compound  symmetry  method  remark  result  experimental value
CuMn$_2$Ge  P4/mmm, tetragonal  HSEsol  doubtful: it relaxed to a cell whose proportions differ from the given one's by over 8%  transverse elastic wave velocity in the polycrystal 2.695 km s⁻¹; elastic Debye temperature θ$_D$ 364.6 K  -
TiSrN$_2$  R-3m, rhombohedral  HSE06  -  calculated minimum vertical band gap 1.558 eV  TiSrN2 (P4/nmm): band gap 1.63 eV (polycrystal, optical absorption edge)